α-CrO(OH) (R3m): calculated and measured properties

### Volume
| source | value | notes |
|---|---|---|
| DFT-PBE | 8.8 Å³/atom | calculated |
| PBE+U | 9.02 Å³/atom | calculated |
| DFT-r2SCAN | 8.65 Å³/atom | calculated |
| HSE06+D3 | 8.47 Å³/atom | calculated |
| r2SCAN+rVV10 | 8.55 Å³/atom | calculated |
| r2SCAN+U | 8.69 Å³/atom | calculated |
| r2SCAN+U+rVV10 | 8.59 Å³/atom | calculated |
| lab | 8.56 Å³/atom | 300 K, diffraction |
| lab | 8.67 Å³/atom | diffraction |